Calculated properties

ordered Hf0.5Zr0.5PI0.5Cl0.5, sheet by HSE06@PBE (remark: doubtful: the step to a band edge, which was taken from another method's bands, may not hold here) -> CBM depth below vacuum 4.0 eV
W3MoSSe7 [P3m1], Bi substituting for W (site 3 of 3), 1 in 9 by PBE+D3(BJ) (remark: doubtful) -> total magnetic moment per cell 0.357 μ_B, maximum site-projected spin moment 0.073 μ_B
alpha-quartz GeO2 [P3221], In substituting for Ge, 11.1% In by DFT-PBE -> c-axis lattice parameter 5.807 angstrom, mean distance between the dopant and its 4 nearest neighbours 2.049 angstrom, relative change in volume per atom 3.839 %
ordered Sn0.75Ge0.25S2 [I-42m, no. 121] by r²SCAN+D3(BJ)-ATM -> highest Gamma-point phonon wavenumber of the calculated cell 415.0 cm-1, ΔH_mix relative to GeS2 (P42/nmc) and SnS2 (P42/nmc) 4.039 meV/atom
ordered NiGe0.5Si0.5 (001) [P2_1, no. 4], 13.8 Å film by DFT-PBE -> density of electronic states g(E) within roughly 0.2 eV on either side of the Fermi level 0.434 states/eV per atom
willemite-II silicon nitride, neutral Si vacancy (VSi), 28-atom cell, N-rich by DFT (LDA) (remark: doubtful: it includes the strain energy of another functional's geometry) -> formation energy 7.8 eV
HfZr2TiN2 [Amm2], (010) surface, 3.8 Å film by vdW-DF-C09 -> workfunction 3.0 eV
CsAuO [I4/mmm] by DFT-PBEsol -> calculated bandgap energy 1.2 eV
SnSiO4 [P-421m], (100) surface, 9.1 Å film by DFT (LDA) -> ionisation energy 7.6 eV
In2AlGaS6 [R3] by hybrid DFT (HSE06) -> calculated bandgap energy 1.7 eV
TiPt3, (111) film, about 9 Å thick by DFT-PBE -> density of electronic states g(E) within roughly 0.2 eV on either side of the Fermi level 0.498 states/eV per atom
MgZn2Te3 (100) [Imm2, no. 44], 8.7 Å film by WC (remark: doubtful: it includes the strain energy of another functional's geometry) -> γ_surf 0.4 J/m^2
rutile VO2 [P42/mnm], (001) surface, 7.1 Å film by BLYP -> density of electronic states g(E) within roughly 0.2 eV on either side of the Fermi level 0.457 states/eV per atom, spin polarisation near the Fermi level 94.17 %, maximum site-projected spin moment 0.736 μ_B
thorium titanate (ThTi2O6) [C2/c, no. 15], In-on-Ti substitution (InTi), 12.5% In by DFT-PBEsol -> total magnetic moment per cell 1 μ_B, maximum site-projected spin moment 0.140 μ_B
Fe3Co (010) [Cmmm, no. 65], 4.0 Å film by DFT (LDA) -> workfunction 4.1 eV
HfTi2C3 (10-10) [P-3m1, no. 164], 8.2 Å film by DFT-PBE -> workfunction 4.0 eV
MnNbP2 [P-3m1, no. 164] by optB86b-vdW (remark: doubtful: it includes the strain energy of another functional's geometry) -> formation energy -0.7 eV per atom
Na2PtC2 (11-20) [P-3m1, no. 164], 4.5 Å film by HSE06@PBE -> ionisation energy 3.5 eV
Ti2SSe3 [P3m1], neutral H interstitial, 24-atom cell, from the pure elements by PBE+D3(BJ) -> formation energy 0.7 eV
CaCl2 [Fm-3m], (111) surface, 7.6 Å film by HSE06@PBE -> calculated bandgap energy 6.6 eV; vs lab value: bulk CaCl2 (Pnnm): band gap = 10.5 eV (single crystal, XPS and quantum yield)
ordered W0.25Mo0.75Te2 [P-6m2, no. 187], neutral Te vacancy (VTe) (site 2 of 4), 36-atom cell by DFT-PBEsol -> total magnetic moment per cell 2 μ_B, maximum site-projected spin moment 0.751 μ_B
ordered Mg0.5Zn0.5Se0.25Te0.75 [Pmm2, no. 25] by PET-OMAD-S+D3(BJ) (machine-learned potential) -> G_H 16.08 GPa, Hill-averaged Young's modulus 43.38 GPa, highest Gamma-point phonon wavenumber of the calculated cell 298.8 cm-1
VWN2 [Imm2, no. 44], Ni-on-vanadium substitution (Ni_{V}), 1 in 8 by DFT (r2SCAN) -> a 2.815 angstrom, lattice constant b 5.486 angstrom, c-axis lattice parameter 4.861 angstrom, mean distance between the dopant and its 6 nearest neighbours 2.227 angstrom, relative change in volume per atom 0.185 %
HfSnSSe3 [P3m1, no. 156] by SCAN -> calculated largest E_g near the Fermi energy 0.580 eV, calculated energy gap between occupied and unoccupied states 0.580 eV
Cs2LiGaHF5 [Cm, no. 8] by DFT-PBEsol -> volumetric mass density 4.349 g/cm3, ⟨d_NN⟩ 2.098 angstrom, a 10.60 angstrom, lattice constant b 6.241 angstrom, c-axis lattice parameter 5.061 angstrom, angle between the a and c axes of the conventional cell 90.38 deg
zinc hexafluorozirconate (ZnZrF6) [Fm-3m, no. 225], neutral F self-interstitial (F_{i}), 32-atom cell by DFT-PBE -> max. displacement of host atoms 1.532 angstrom
AuCuCd2Pb2 (110) [F222, no. 22], 9.5 Å film by PET-MAD-S 1.6 (machine-learned potential) -> γ_surf 0.5 J/m^2
ordered Cd0.5Zn0.5S0.5Se0.5 [Cm, no. 8], neutral Cd self-interstitial (Cd_{i}), 36-atom cell by DFT-PBE (remark: doubtful) -> calculated largest E_g near the Fermi energy 0.244 eV; vs lab value: Cd0.5Zn0.5S0.5Se0.5 (wurtzite, P63mc): band gap = 2.45 eV (film, 300 K, optical transmission)
boron nitride (BN) [P-6m2, no. 187], sheet, 1 layer by rev-vdW-DF2 -> cleavage energy E_cl 0.4 J/m^2
WSeTe [P-3m1], sheet, 1 layer by PET-OMat-S+D3(BJ) (machine-learned potential) -> cleavage energy E_cl 0.6 J/m^2
Cs2HgGeCl6 [Amm2, no. 38], neutral Cs vacancy (VCs), 30-atom cell, from the pure elements by DFT-PBEsol -> formation energy 4.1 eV
SnGeSi [P3m1, no. 156], Bi-on-Ge substitution (BiGe) (next to 1 Ge and 3 Sn), 1 in 8 by DFT (r2SCAN) (remark: doubtful) -> density of electronic states g(E) within roughly 0.4 eV on either side of the Fermi level 0.146 states/eV per atom